r2SCANh gives Sn₈Ti₁₆O₄₇Se in Cm an average volume per atom of 10.9 Å³ per atom.

r2SCAN predicts that Rb₂Ga₂B₂P₄O₁₈H₂ in P-1 has an average volume per atom of 11.5 Å³ per atom. When Rb2Ga2B2P4O18H2 (P21/c) is measured, the volume is 12.10 Å³/atom (295 K, diffraction).

r2SCAN gives Ir₆Ca₄O₁₉ in I23 an average volume per atom of 12.9 Å³ per atom.

HSE06 gives Nb₂ZrBa₃O₉ in P-3m1 an average volume per atom of 14.0 Å³ per atom.

r2SCAN+rVV10 gives Li2AuGe in F-43m an average volume per atom of 14.5 Å³ per atom. Experimentally, it has a volume of 14.68 Å³/atom (diffraction).

r2SCAN gives Rb₂MgWO₁₀As₂ in P1 an average volume per atom of 15.7 Å³ per atom.

HSEsol predicts that CdSiN₂ in Pna2₁ has an average volume per atom of 11.6 Å³ per atom.

r2SCANh gives Ti₈CdCa₇Te₈O₄₈ in P312 an average volume per atom of 12.7 Å³ per atom.

r2SCAN0 predicts that Zr₄CrCa₂₃O₃₂ in P2/m has an average volume per atom of 14.2 Å³ per atom.

r2SCAN+rVV10 predicts that TlV5Se8 in Cm has an average volume per atom of 20.7 Å³ per atom. When TlV5Se8 (C2/m) is measured, the volume is 19.62 Å³/atom (diffraction).

r2SCAN+rVV10 predicts that CeSbTe in Pnma has an average volume per atom of 30.0 Å³ per atom. Measurements on it find a volume of 30.15 Å³/atom (diffraction).

r2SCAN gives Ta₇NiLi₈O₂₄ in P1 an average volume per atom of 9.9 Å³ per atom.

r2SCAN gives fcc arsenic (ISPIN = 1) an average volume per atom of 19.1 Å³ per atom. As measured, As (R-3m) has a volume of 21.33 Å³/atom (78 K, diffraction).

r2SCAN predicts that Cd₂HgY in Cmcm has an average volume per atom of 23.2 Å³ per atom.

r2SCAN+rVV10 predicts that InCa₄N in Cmcm has an average volume per atom of 26.3 Å³ per atom.

r2SCAN gives Chevrel-phase Mo₆YbS₈ an average volume per atom of 18.4 Å³ per atom. In the lab, it shows a volume of 18.36 Å³/atom (diffraction).

HSE06 predicts that Ta₃LuO₉ in P2₁/m has an average volume per atom of 11.5 Å³ per atom.

r2SCAN predicts that Ba3In2O5Te in P4/mmm has an average volume per atom of 19.8 Å³ per atom.

PBEsol predicts that TiAsTe in Immm has an average volume per atom of 19.5 Å³ per atom. Experimentally, TiAsTe (Immm) has a volume of 20.00 Å³/atom (153 K, diffraction).

PBEsol predicts that Ca3Ti2O7 in Cmc21 has an average volume per atom of 11.8 Å³ per atom.

PBEsol predicts that Sc₄Te₂Se in R-3m has an average volume per atom of 23.4 Å³ per atom.

r2SCAN+rVV10 gives Cs3Bi4 in Immm an average volume per atom of 49.6 Å³ per atom.

r2SCAN+rVV10 predicts that Cu4MnTe4 in I-42m has an average volume per atom of 22.9 Å³ per atom.

r2SCAN predicts that lithium metaarsenate in C2/c has an average volume per atom of 11.6 Å³ per atom. In the lab, LiAsO3 (C2/c) shows a volume of 11.80 Å³/atom (diffraction).